MgLa2CBi (space group P4/mmm) by r²SCAN → a-axis lattice constant 5.347 Å, cell parameter along the c axis 4.460 Å
KBrF6 (space group R-3m) by HSE06 → a-axis lattice constant 7.727 Å, cell parameter along the c axis 7.491 Å
Rb2HfF6 (space group P-3m1), Na substituting for Rb, 1 in 6 by PBEsol → a-axis lattice constant 6.062 Å, cell parameter along the c axis 4.756 Å, ⟨d<sub>NN</sub>⟩ (dopant site, 12-fold coordination) 3.045 Å, change in average atomic volume -1.071 %
Ti<sub>2</sub>NiSi<sub>2</sub> (space group P4/mbm, #127) by r²SCAN → a-axis lattice constant 5.964 Å, cell parameter along the c axis 3.861 Å, density 5.093 g/cm^3, mean nearest-neighbour distance 2.398 Å, average distance between Ti and its 15 nearest neighbours 2.858 Å
HfZn<sub>3</sub>Ga<sub>3</sub> (space group R-3m, #166), Pb at the Ga position, 1/12 substitution by r²SCAN → a-axis lattice constant 5.560 Å, cell parameter along the c axis 14.21 Å, ⟨d<sub>NN</sub>⟩ (dopant site, 10-fold coordination) 2.923 Å, change in average atomic volume 2.165 %
V<sub>2</sub>Mn<sub>4</sub>GeSi (space group P4/mmm, #123) by PBEsol → a-axis lattice constant 3.991 Å, cell parameter along the c axis 5.647 Å
ilmenite CdSnO3 (space group R-3) by r²SCAN → a-axis lattice constant 5.490 Å, cell parameter along the c axis 15.06 Å, density 7.071 g/cm^3, mean nearest-neighbour distance 2.092 Å, average distance between Cd and its 6 nearest neighbours 2.353 Å [experiment: a = 5.453, c = 14.96 Å; CdSnO3 (perovskite type, Pnma): density 7.615 g/cm³ (X-ray cell volume)]
Cu2HgGeSSe3 (space group Cm), Ag substituting for Cu, 1 in 8 by r²SCAN → a-axis lattice constant 8.116 Å, lattice constant b 8.153 Å, cell parameter along the c axis 6.807 Å, ⟨d<sub>NN</sub>⟩ (dopant site, 4-fold coordination) 2.582 Å, change in average atomic volume 1.697 %
HoPtSb (space group F-43m, #216) by PBEsol → a-axis lattice constant 6.534 Å
Sr2CuO3 (space group Immm), Al substituting for Cu, 1 in 5 by r²SCAN → a-axis lattice constant 3.491 Å, lattice constant b 3.975 Å, cell parameter along the c axis 12.60 Å, ⟨d<sub>NN</sub>⟩ (dopant site, 4-fold coordination) 1.831 Å, change in average atomic volume 0.714 %
In<sub>2</sub>Ga<sub>2</sub>PAs<sub>3</sub> (space group Pm, #6), Sb at the P position, 1/4 substitution by r²SCAN → a-axis lattice constant 5.873 Å, lattice constant b 4.141 Å, cell parameter along the c axis 8.326 Å, ⟨d<sub>NN</sub>⟩ (dopant site, 4-fold coordination) 2.667 Å, change in average atomic volume 2.204 %
Ca<sub>3</sub>IrIn<sub>3</sub>Ge<sub>2</sub> (space group P31m, #157) by r²SCAN → a-axis lattice constant 7.334 Å, cell parameter along the c axis 4.398 Å
pseudolyonsite (Cu<sub>3</sub>V<sub>2</sub>O<sub>8</sub>), W at the vanadium position, 1/4 substitution by r²SCAN (remark: not the ground state) → a-axis lattice constant 6.293 Å, lattice constant b 8.008 Å, cell parameter along the c axis 6.516 Å, ⟨d<sub>NN</sub>⟩ (dopant site, 4-fold coordination) 1.785 Å, change in average atomic volume 3.190 %
CaPS3 (space group P21/c), Se substituting for S (site 2 of 3), 1 in 24 by HSE06 → a-axis lattice constant 6.611 Å, lattice constant b 7.324 Å, cell parameter along the c axis 11.20 Å, mean dopant–nearest-neighbour distance 2.176 Å, change in average atomic volume 0.587 %
BaMgAg (space group Pnma, #62) by r²SCAN → a-axis lattice constant 8.088 Å, lattice constant b 4.899 Å, cell parameter along the c axis 9.325 Å, density 4.845 g/cm^3, mean nearest-neighbour distance 3.051 Å, closest atom–atom distance 2.876 Å
chalcopyrite ZnSnAs<sub>2</sub>, Pt at the Zn position, 1/8 substitution by r²SCAN → a-axis lattice constant 5.863 Å, cell parameter along the c axis 11.79 Å, ⟨d<sub>NN</sub>⟩ (dopant site, 4-fold coordination) 2.414 Å, change in average atomic volume 0.114 %
NaC (space group Immm, #71), Mg at the Na position, 1/16 substitution by r²SCAN → a-axis lattice constant 4.068 Å, lattice constant b 5.318 Å, cell parameter along the c axis 6.307 Å, ⟨d<sub>NN</sub>⟩ (dopant site, 6-fold coordination) 2.385 Å, change in average atomic volume -3.042 %
Ba<sub>2</sub>IrO<sub>4</sub> (space group I4/mmm, #139), Sc at the Ir position, 1/5 substitution by PBEsol → a-axis lattice constant 4.000 Å, cell parameter along the c axis 13.25 Å, ⟨d<sub>NN</sub>⟩ (dopant site, 6-fold coordination) 2.090 Å, change in average atomic volume 0.845 %
ScZn<sub>2</sub> (space group P-62m, #189) by r²SCAN → a-axis lattice constant 7.025 Å, cell parameter along the c axis 3.576 Å
Pt3Ni (space group Pmmm) by r²SCAN → a-axis lattice constant 2.743 Å, lattice constant b 3.804 Å, cell parameter along the c axis 5.500 Å, density 18.64 g/cm^3, mean nearest-neighbour distance 2.674 Å, closest atom–atom distance 2.632 Å
Ga2PSb (space group I-42d) by r²SCAN → a-axis lattice constant 5.795 Å, cell parameter along the c axis 11.49 Å
PbCdZn<sub>2</sub>Se<sub>4</sub> (space group I-4, #82), Li at the Pb position, 1/4 substitution by r²SCAN → a-axis lattice constant 6.054 Å, cell parameter along the c axis 11.68 Å, ⟨d<sub>NN</sub>⟩ (dopant site, 4-fold coordination) 2.582 Å, change in average atomic volume -3.616 %
Sc<sub>7</sub>CoBr<sub>12</sub> (space group R-3, #148), Se at the Br position (site 1 of 2), 8.33% Se-doped by r²SCAN → a-axis lattice constant 13.92 Å, cell parameter along the c axis 9.605 Å, ⟨d<sub>NN</sub>⟩ (dopant site, 3-fold coordination) 2.648 Å, change in average atomic volume -1.108 %
WAl<sub>5</sub> (space group P6<sub>3</sub>22, #182), Nb at the Al position (site 3 of 3), 1/30 substitution by r²SCAN → a-axis lattice constant 4.888 Å, cell parameter along the c axis 8.855 Å, ⟨d<sub>NN</sub>⟩ (dopant site, 12-fold coordination) 2.802 Å, change in average atomic volume 0.805 %
Ba<sub>2</sub>Ir<sub>2</sub>BSn<sub>2</sub> (space group C2/m, #12) by r²SCAN → a-axis lattice constant 12.44 Å, lattice constant b 4.608 Å, cell parameter along the c axis 8.156 Å
chalcopyrite CuGaS<sub>2</sub>, Te at the S position, 1/16 substitution by r²SCAN → a-axis lattice constant 5.367 Å, cell parameter along the c axis 10.60 Å, ⟨d<sub>NN</sub>⟩ (dopant site, 4-fold coordination) 2.537 Å, change in average atomic volume 2.617 %
Cd<sub>2</sub>Zn<sub>2</sub>Se<sub>3</sub>Te (space group C2, #5), Sb at the Zn position, 1/8 substitution by r²SCAN → a-axis lattice constant 13.48 Å, lattice constant b 6.072 Å, cell parameter along the c axis 6.047 Å, ⟨d<sub>NN</sub>⟩ (dopant site, 4-fold coordination) 2.892 Å, change in average atomic volume 2.422 %
Ti<sub>3</sub>VFe<sub>4</sub> (space group P4/mmm, #123), Co at the Fe position (8-fold site), 1/16 substitution by r²SCAN (remark: doubtful) → a-axis lattice constant 2.980 Å, cell parameter along the c axis 11.96 Å, ⟨d<sub>NN</sub>⟩ (dopant site, 8-fold coordination) 2.588 Å, change in average atomic volume -0.277 %
ordered CdS<sub>0.4</sub>Se<sub>0.6</sub> (space group C2, #5) by HSE06 → a-axis lattice constant 13.49 Å, lattice constant b 6.041 Å, cell parameter along the c axis 9.545 Å, density 5.206 g/cm^3, mean nearest-neighbour distance 2.584 Å, interaxial angle β in the conventional cell 135.0 degrees
Sn5Ge4Si7 (space group Pm), Al substituting for Ge (site 2 of 4), 25% Al by r²SCAN → a-axis lattice constant 7.120 Å, lattice constant b 4.054 Å, cell parameter along the c axis 13.88 Å, ⟨d<sub>NN</sub>⟩ (dopant site, 4-fold coordination) 2.526 Å, change in average atomic volume -0.132 %
Ta<sub>2</sub>WAl (space group P4/mmm, #123) by r²SCAN → a-axis lattice constant 3.334 Å, cell parameter along the c axis 6.038 Å
WZ InAs, Pb at the In position, 1/24 substitution by r²SCAN → a-axis lattice constant 4.330 Å, cell parameter along the c axis 7.095 Å, change in average atomic volume 1.120 %